Calculated properties

A neutral missing Si atom (site 1 of 2) in Ni2CoRuSi8 (#139) (24-atom simulation cell) was studied in r2SCAN meta-GGA, where its mean radial displacement of the defect's first coordination shell (positive outward) equals -0.012 Å and its maximum change in position of a host atom equals 0.185 Å. Within N12-SX, the (110) surface of NiTaO4 (I41md) (9.3 Å film) is found to have a magnetic moment per atom of 0.17 μB per atom. Substitutional Ge on the Ta site in monoclinic TaBiBa2O6 (site fraction 1/4) was studied in r2SCAN+rVV10 (remark: doubtful), where its total magnetization of the cell equals 0.928 μ_B. Nb substituting for Zr (site 1 of 2) in HfZrMoN3 (P-6m2) (1 in 8) was studied in BEEF-vdW, where its DOS within ~0.4 eV of E_F equals 0.530 states/eV per atom. A neutral missing H atom in CsH (cesium hydride) (#194) (36-atom cell, Cs-rich growth conditions) was studied in PBEsol+D3(BJ), where its E_form equals 0.40 eV. Neutral interstitial Li in Zn2CaNa2O4 (#12) (relative to the pure elements, supercell of 27 atoms) was studied in r2SCAN-L (remark: doubtful: it includes the strain energy of another functional's geometry), where its E_form equals 0.34 eV. Within HSE06 hybrid DFT, LaLi4Sb3O8 (#107) is found to have an orientationally averaged effective hole mass (harmonic average) of 0.304 m0. SnSr4P(101) surface (#123) (4.4 Å slab) was studied in SevenNet-0 (machine-learned potential), where its surface formation energy equals 0.30 J m⁻². Within PET-OMat-S (machine-learned potential), Bi3Ba (#221) is found to have an enthalpy of formation of -0.41 eV per atom. Within HISS, CoIrLa6(10-10) surface (#148) (7.8 Å slab) is found to have a calculated E_g of 0.00 eV. Within HSE06 hybrid DFT, Ge2TeSeS5 (#8) (remark: doubtful: it includes the strain energy of another functional's geometry) is found to have an alloy formation enthalpy from the C2/m parent compounds Ge2TeSe6 and Ge2TeS6 of 11.06 meV per atom. Within r2SCAN meta-GGA, substitutional Te on the In site in rock-salt indium(III) phosphide (#225) (site fraction 1/27) (remark: doubtful) is found to have a DOS within ~0.4 eV of E_F of 0.361 states/eV per atom. A neutral missing Al atom in AlAu (#129) (32-atom cell, Al-rich growth conditions) was studied in GGA-PBEsol, where its E_form equals 0.70 eV. AlAuTi(11-20) surface (#187) (4.3 Å slab) was studied in r2SCAN meta-GGA (remark: doubtful), where its DOS within ~0.2 eV of E_F equals 1.233 states/eV per atom. Within r2SCAN meta-GGA, substitutional Se on the N site (site 5 of 7) in Al4Ga2InN7 (#160) (site fraction 1/21) is found to have an a-axis lattice constant of 3.194 Å, a cell parameter along the c axis of 56.05 Å, a ⟨d_NN⟩ (dopant site, 4-fold coordination) of 2.431 Å and a lattice volume change on a per-atom basis of 3.549 %. Cu2Ir5 (#71) was studied in PET-OMAD-S (machine-learned potential), where its G_VRH equals 144.2 GPa, its modulus of elasticity (Hill average) equals 371.8 GPa, its maximum zone-centre phonon frequency ω_max of the modelled cell equals 221.9 cm⁻¹, its isotropic Poisson ratio (VRH) equals 0.289, its polycrystalline longitudinal elastic wave velocity v_l equals 5.019 km/s and its polycrystalline shear wave velocity equals 2.733 km/s. Within r2SCAN meta-GGA, Hf6N5(110) surface (#12) (9.1 Å slab) is found to have an E_vac − E_F of 3.60 eV. Substitutional Se on the Sb site (site 2 of 2) in ordered GaAs0.75Sb0.25 (#8) (site fraction 1/6) was studied in r2SCAN+D3(BJ)-ATM, where its substitution energy equals -0.22 eV. A neutral missing Ca atom in ordered Sr0.5Ca0.5Ag (#51) (relative to the pure elements, supercell of 32 atoms) was studied in r2SCAN meta-GGA, where its E_form equals 1.86 eV. Within GGA-PBEsol, substitutional Mn on the Pd site in In3Pd2 (#164) (site fraction 1/12) (remark: doubtful) is found to have a DOS within ~0.4 eV of E_F of 0.363 states/eV per atom and a spin polarization near the Fermi level of -10.73 %. Zr2Ga (P63/mmc) was studied in GGA-PBEsol, where its average volume per atom equals 19.3 Å³ per atom. As measured, Zr2Ga (I4/mcm) has a volume of 20.39 Å³/atom (diffraction). Within r2SCAN meta-GGA, La2Si2O7 (lanthanum disilicate) (#96) is found to have a total (electronic + ionic) dielectric constant of 11.7. Within GGA-PBEsol, Ag substituting for Pt (next to 3 Al, 3 Cu and 6 Pt) in Pt3Cu2Al2 (R3m) (8.33% Ag) is found to have a DOS within ~0.4 eV of E_F of 0.424 states/eV per atom. Within HSE06 hybrid DFT, PBr5 (Pbcm) is found to have a calculated minimum vertical band gap of 2.745 eV. Neutral interstitial H in AgRuO3 (#47) (relative to the pure elements, supercell of 30 atoms) was studied in SCAN+rVV10 (remark: doubtful: it includes the strain energy of another functional's geometry), where its E_form equals -0.27 eV. Within HSE06 hybrid DFT, substitutional Ni on the Pt site in PtB (platinum monoboride) (#166) (site fraction 1/14) is found to have a substitution energy of 0.40 eV. Within HSE06 hybrid DFT, La2PdCuGe2 (P-6m2) is found to have a calculated E_g of 0.00 eV. Within HSE06 hybrid DFT, AlAg2(010) surface (#8) (8.7 Å slab) is found to have an E_vac − E_F of 4.18 eV. Al4Pd2Fe (#166) was studied in PBEsol+DMFT, where its largest screened d-shell local moment in the paramagnetic phase equals 0.411 μ_B, its max. instantaneous d moment equals 1.725 μ_B and its quasiparticle mass enhancement equals 1.368. Within DD-PBE0, AlGa4BAs4Sb2 (#8) is found to have a calculated E_g of 0.84 eV. AgRuSrP (#129) was studied in HSE06 hybrid DFT, where its calculated E_g equals 0.00 eV. InTaO4 (indium tantalate) (#12) was studied in HSE06 hybrid DFT, where its calculated E_g equals 5.19 eV.